DFT (r2SCAN) gives a neutral Ba vacancy in Ba2TaO4 [I4/mmm] (35-atom cell) a DOS within ~0.4 eV of EF of 0.259 states/eV per atom. hybrid DFT (HSE06) predicts that Mg substituting for Mn in NbVMn2 [P4/mmm] (25% Mg) has a DOS within ~0.4 eV of EF of 0.466 states/eV per atom. DFT-PBEsol predicts that neutral V_Sn (site 2 of 4) in triclinic AuCu5Sn4 [P1] (30-atom cell) has a DOS within ~0.4 eV of EF of 0.348 states/eV per atom. rMS-RPBEl predicts that monoclinic Ti10B5CSi4 [Pm] has a DOS within ~0.4 eV of EF of 0.456 states/eV per atom. hybrid DFT (HSE06) gives neutral N_i in cubic FePd7 [Fm-3m] (32-atom cell) a DOS within ~0.4 eV of EF of 0.580 states/eV per atom, a spin polarization near the Fermi level of -52.92 %, a net spin magnetic moment per cell of 22.02 μ_B and a largest local magnetic moment (spin contribution) of 3.883 μ_B. rVV10 predicts that monoclinic Ti2Sn6S2AsSe13 [Cm] has a DOS within ~0.4 eV of EF of 0.334 states/eV per atom. DFT (LDA) predicts that V5Mo4 [I4/mmm] has a DOS within ~0.4 eV of EF of 0.948 states/eV per atom. HISS gives neutral V_Mg in tetragonal Mg2LaZn4 [I4/mmm] (28-atom cell) a DOS within ~0.4 eV of EF of 0.347 states/eV per atom. DFT-PBEsol predicts that tetragonal Y5SiSe4 [I4/m] has a DOS within ~0.4 eV of EF of 0.404 states/eV per atom. r²SCAN+D3(BJ)-ATM predicts that NiAs-type SnCu [P63/mmc] has a DOS within ~0.4 eV of EF of 0.319 states/eV per atom. rVV10 gives Ga substituting for Sn (site 1 of 3) in CaNb6Sn6 [P6/mmm] (1 in 12) a DOS within ~0.4 eV of EF of 0.597 states/eV per atom. HSE12s gives neutral V_Sc (next to 12 Al, 1 Hf and 3 Sc) in trigonal Sc3HfAl8 [P3m1] (36-atom cell) a DOS within ~0.4 eV of EF of 0.440 states/eV per atom. HSE12 gives HfGe2 [P3212] a DOS within ~0.4 eV of EF of 0.273 states/eV per atom. hybrid DFT (HSE06) gives a neutral C vacancy (next to 6 Sc) in Sc3BC3 [P4/mmm] (28-atom cell) a DOS within ~0.4 eV of EF of 0.222 states/eV per atom. AM05 predicts that Au_Si (next to 6 Co and 3 Ti) in hexagonal TiCoSi [P-62m] (16.7% Au) (remark: doubtful: the average over energy may be far from the value at the Fermi level itself, and can even change the other way) has a DOS within ~0.4 eV of EF of 0.800 states/eV per atom. DFT (r2SCAN) gives monoclinic Mn3Zn2Ga2 [C2/m] a DOS within ~0.4 eV of EF of 0.508 states/eV per atom, a spin polarization near the Fermi level of -45.31 % and a largest local magnetic moment (spin contribution) of 3.306 μ_B. optB88-vdW gives Ge_Al (next to 8 Ni) in orthorhombic Ni3CuAl4 [Pmmm] (1 in 16) a DOS within ~0.4 eV of EF of 0.321 states/eV per atom. r²SCAN+rVV10 gives Fe_Al in cubic titanium trialuminide (1 in 24) a DOS within ~0.4 eV of EF of 0.468 states/eV per atom, a spin polarization near the Fermi level of -4.73 % and a largest local magnetic moment (spin contribution) of 2.456 μ_B. GAM predicts that tetragonal LaYMg6 [P4/mmm] has a DOS within ~0.4 eV of EF of 0.673 states/eV per atom. DFT-PBEsol predicts that tetragonal La2Rh3NiAs4 [P-4m2] has a DOS within ~0.4 eV of EF of 0.629 states/eV per atom. DFT (r2SCAN) gives Au_Ag (next to 2 Ag, 5 Al and 5 Cu) in monoclinic AgCu2Al [Pm] (25% Au) a DOS within ~0.4 eV of EF of 0.255 states/eV per atom. DFT-PBEsol gives neutral V_W (8-fold site) in monoclinic Ta2W3Mo2 [C2/m] (28-atom cell) a DOS within ~0.4 eV of EF of 0.613 states/eV per atom. DFT (LDA) gives Ti2V2C3N [R-3m] a DOS within ~0.4 eV of EF of 0.446 states/eV per atom. As measured, FeGe (P213) has an ordered moment of 1 μB (for Fe). DFT-PBEsol gives B20 iron germanide [P213] a DOS within ~0.4 eV of EF of 0.866 states/eV per atom, a spin polarization near the Fermi level of -45.53 % and a largest local magnetic moment (spin contribution) of 1.115 μ_B.